Simulation summary

According to LDA, TaOS (Cmmm) has a DOS within ~0.2 eV of E_F of 0.481 states/eV per atom.
At the LDA level, Ge2Si3C3Sn2 (#160) shows a DOS within ~0.2 eV of E_F of 0.120 states/eV per atom.
According to r2SCAN, In2AuSb3 (#164) has a DOS within ~0.2 eV of E_F of 0.513 states/eV per atom.
According to revPBE, ZrS (#194) has a DOS within ~0.2 eV of E_F of 0.423 states/eV per atom.
At the AM05 level, CdMnO2 (#166) (remark: doubtful) shows a DOS within ~0.2 eV of E_F of 0.167 states/eV per atom and a spin polarization P close to the Fermi level of 84.80 %.
According to LDA (VWN), ZnPbS2 (#99) (remark: doubtful) has a DOS within ~0.2 eV of E_F of 0.163 states/eV per atom.
According to PBE, ordered W0.5Mo1.5N (#44) ((100) in-plane biaxial strain of +1.6%) has a DOS within ~0.2 eV of E_F of 0.541 states/eV per atom, a strain energy per atom of 11.04 meV/atom and an avg. in-plane stress (+ = tension) of 8.868 GPa.
At the WC level, CuGe3Te4 (#65) (under 6 GPa pressure) shows a DOS within ~0.2 eV of E_F of 0.363 states/eV per atom.
According to MS2, Ba3Al2Sn2 (#71) has a DOS within ~0.2 eV of E_F of 0.351 states/eV per atom.
At the LDA level, MnCuAsBr (P3m1) (at 4 GPa) shows a DOS within ~0.2 eV of E_F of 0.336 states/eV per atom, an average v_F of 3.441 10⁵ m/s, a spin polarization P close to the Fermi level of 40.79 % and a largest atomic spin magnetic moment of 3.998 μB.
At the WC level, Ir2Ni2SiGe3 (Pm) (remark: doubtful: the k-mesh, or the interpolation on it, may be too coarse) shows a DOS within ~0.2 eV of E_F of 0.319 states/eV per atom.
According to PBEsol, TiS (#166) has a DOS within ~0.2 eV of E_F of 0.792 states/eV per atom.
At the r2SCAN level, TiWN (#156) shows a DOS within ~0.2 eV of E_F of 0.425 states/eV per atom and an average v_F of 5.358 10⁵ m/s.
At the PBEsol level, LaSb2 (Cmcm) (-1% biaxial strain in the (001) plane) shows a DOS within ~0.2 eV of E_F of 0.537 states/eV per atom, a strain energy per atom of 1.834 meV/atom and an avg. in-plane stress (+ = tension) of -0.880 GPa.
At the PBE+D3 level, ZnAuInO4 (#160) shows a DOS within ~0.2 eV of E_F of 0.236 states/eV per atom.
At the LDA (VWN) level, face-centered cubic Sc shows a DOS within ~0.2 eV of E_F of 1.816 states/eV per atom and an average v_F of 2.779 10⁵ m/s.
At the LAK level, BaPd2Bi2 (#123) shows a DOS within ~0.2 eV of E_F of 0.373 states/eV per atom.
At the PBE level, YTiO3 (#167) shows a DOS within ~0.2 eV of E_F of 0.355 states/eV per atom, a spin polarization P close to the Fermi level of 92.11 % and a largest atomic spin magnetic moment of 0.626 μB. When YTiO3 (Pnma) is measured, the ordered moment is 0.753 μB (for Ti, 2 K, neutron powder diffraction).
According to PBE, CoNiAl2 (#123) has a DOS within ~0.2 eV of E_F of 0.560 states/eV per atom, an average v_F of 4.232 10⁵ m/s, a spin polarization P close to the Fermi level of -4.01 % and a largest atomic spin magnetic moment of 0.559 μB.
At the LDA+SOC level, W6PtAl (Pm-3) (+1.5% biaxial strain in the (001) plane, other dimensions held) shows a DOS within ~0.2 eV of E_F of 0.548 states/eV per atom.
According to r2SCAN+rVV10, L12 YAl3 (Pm-3m) has a DOS within ~0.2 eV of E_F of 0.283 states/eV per atom and an average v_F of 8.603 10⁵ m/s.
According to PBEsol, RuPd2NiSi4 (Pm) (-2.4% uniaxial strain along [100]) has a DOS within ~0.2 eV of E_F of 0.311 states/eV per atom, a strain energy per atom of 4.271 meV/atom and a tension-positive uniaxial stress of -4.471 GPa.
According to WC, Heusler MnCo2Sb (#225) (remark: doubtful) has a DOS within ~0.2 eV of E_F of 0.552 states/eV per atom and a spin polarization P close to the Fermi level of -16.97 %.
According to r2SCAN+rVV10, Pb2BiTaO6 (P4/mmm) (on the lattice of Ba2BiTaO6) (remark: doubtful) has a DOS within ~0.2 eV of E_F of 0.146 states/eV per atom.